{"formula": "GaAl5P6", "sg": "No. 21", "xc": "r²SCAN", "mean atomic volume [Å³/atom]": 20.5}
{"formula": "polar orthorhombic HfO2", "sg": "No. 29", "xc": "HSE06", "mean atomic volume [Å³/atom]": 11.1, "experimental value": "HfO2 (P21/c): volume 11.53 Å³/atom (diffraction)"}
{"formula": "AgBC4N4", "sg": "No. 215", "xc": "r²SCAN+D3(BJ)", "mean atomic volume [Å³/atom]": 18.7}
{"formula": "Ag2CdSiSe4", "sg": "No. 121", "xc": "PET-OMAD-S (machine-learned potential)", "mean atomic volume [Å³/atom]": 25.0}
{"formula": "AgCuHgSnS4", "sg": "No. 82", "case": "(100) plane strained biaxially by +1.5%", "xc": "r²SCAN", "mean atomic volume [Å³/atom]": 23.1}
{"formula": "CdSnO3", "sg": "No. 11", "case": "-1.5% uniaxial deformation along [010]", "xc": "r²SCAN", "mean atomic volume [Å³/atom]": 14.9}
{"formula": "YTiC", "sg": "No. 129", "xc": "TM", "mean atomic volume [Å³/atom]": 17.4}
{"formula": "Ti4AuAsO2", "sg": "No. 187", "xc": "r²SCAN", "mean atomic volume [Å³/atom]": 13.2}
{"formula": "Nb4WMo", "sg": "No. 164", "xc": "MACE-MPA-0 (machine-learned potential)", "mean atomic volume [Å³/atom]": 17.4}
{"formula": "GaAl2BN4", "sg": "No. 82", "case": "at p = 6 GPa", "xc": "r²SCAN", "mean atomic volume [Å³/atom]": 9.2}
{"formula": "CaY2Au3", "sg": "No. 123", "xc": "GGA-PBEsol", "mean atomic volume [Å³/atom]": 22.6}
{"formula": "Li2AgZn", "sg": "No. 123", "case": "at p = 6 GPa", "xc": "HSE06", "mean atomic volume [Å³/atom]": 13.8}
{"formula": "Ru2PdSi2", "sg": "P4/mbm", "xc": "r²SCAN+rVV10", "mean atomic volume [Å³/atom]": 13.2}
{"formula": "In3P2As", "sg": "P-4m2", "xc": "PET-OMat-S (machine-learned potential)", "mean atomic volume [Å³/atom]": 27.5}
{"formula": "RbBrF", "sg": "No. 139", "xc": "PET-MAD-S 1.6 (machine-learned potential)", "mean atomic volume [Å³/atom]": 26.7}
{"formula": "3R-CuInO2", "xc": "LDA", "mean atomic volume [Å³/atom]": 13.1, "experimental value": "volume 13.60 Å³/atom (diffraction)"}